With rVV10, we obtain for rhombohedral CdLa2MnO6 (space group R-3, No. 148) a volume of 13.3 Å^3/atom.
With r²SCAN+SOC, we obtain for Ta7Ru (space group I4/mmm) a volume of 17.3 Å^3/atom.
With PBEsol+D3, we obtain for tetragonal Ag3PS4 (space group I-42m, No. 121) (-3% equibiaxial strain in (001)) a volume of 20.2 Å^3/atom. Measurements on unstrained Ag3PS4 (Pmn21) find a volume of 21.32 Å³/atom (diffraction).
With HSE06, we obtain for rhombohedral AgNbN2 (space group R-3m, No. 166) a volume of 13.4 Å^3/atom.
With PET-OMat-S (machine-learned potential), we obtain for tetragonal Gd4Fe3CoSi4 (space group I-42m, No. 121) a volume of 18.3 Å^3/atom.
Calculations on rhombohedral ordered Ge0.6Sn0.4S0.4Te0.6 (space group R3m, No. 160) with PET-OMat-S (machine-learned potential) yield a volume of 27.2 Å^3/atom.
Calculations on PbHgSnS3 (space group P3m1) with r2SCAN yield a volume of 24.0 Å^3/atom.
With EAM (force field), we obtain for TiTaCu5Pt (space group Pmm2) a volume of 13.5 Å^3/atom.
Calculations on tetragonal Pd2AuMg (space group P42/mmc, No. 131) with r2SCAN yield a volume of 15.9 Å^3/atom.
Calculations on YAgCuPb (space group F-43m) with PBEsol yield a volume of 20.1 Å^3/atom.
Calculations on CuInF4 (space group P-43m) (at 4 GPa) with MS2 yield a volume of 15.8 Å^3/atom.
Calculations on Cs3AgGe4 (space group Pmmn) with PBEsol yield a volume of 35.4 Å^3/atom.
Calculations on trigonal Al6NP4As (space group P3m1, No. 156) with SevenNet-l3i5 (machine-learned potential) yield a volume of 19.4 Å^3/atom.
Calculations on rhombohedral SrPd4O8 (space group R-3m, No. 166) (+1.5% equibiaxial strain in (0001)) with PBEsol yield a volume of 15.0 Å^3/atom.
Calculations on monoclinic Pb3Zn4S7 (space group Cm, No. 8) with HSE06 yield a volume of 25.3 Å^3/atom.
Calculations on monoclinic ordered Ge4CdSe0.5S2.5Te2 (space group Cm, No. 8) with PBEsol yield a volume of 22.5 Å^3/atom.
With EAM (force field), we obtain for tetragonal Ti3Fe2Pd (space group P4/mmm, No. 123) (+3% equibiaxial strain in (001)) a volume of 15.1 Å^3/atom.
With r²SCAN+D3(BJ)-ATM+SOC, we obtain for cubic Kr (space group Fm-3m, No. 225) a volume of 46.6 Å^3/atom.
Calculations on monoclinic Mg4In2AsPN8 (space group Pm, No. 6) with PBEsol yield a volume of 12.4 Å^3/atom.
With MEAM (force field), we obtain for monoclinic TiNi5 (space group C2/m, No. 12) a volume of 11.6 Å^3/atom.
Calculations on tetragonal MgV2O4 (space group I41/amd, No. 141) (external pressure of 2.5 GPa) with PBEsol yield a volume of 10.2 Å^3/atom. Experimentally, MgV2O4 (Fd-3m) at ambient pressure has a volume of 10.66 Å³/atom (diffraction).
With r²SCAN+SOC, we obtain for ScTi3Bi2P2 (space group P-3m1) (P3m1 order with 2% unlike pairs) a volume of 19.7 Å^3/atom.
With r2SCAN, we obtain for triclinic BaSi7P10 (space group P1, No. 1) (-0.8% equibiaxial strain in (001)) a volume of 20.4 Å^3/atom.
With PET-OMAD-S (machine-learned potential), we obtain for spinel ZnGa2O4 (space group Fd-3m, No. 227) (+0.8% [001] uniaxial strain) a volume of 10.4 Å^3/atom.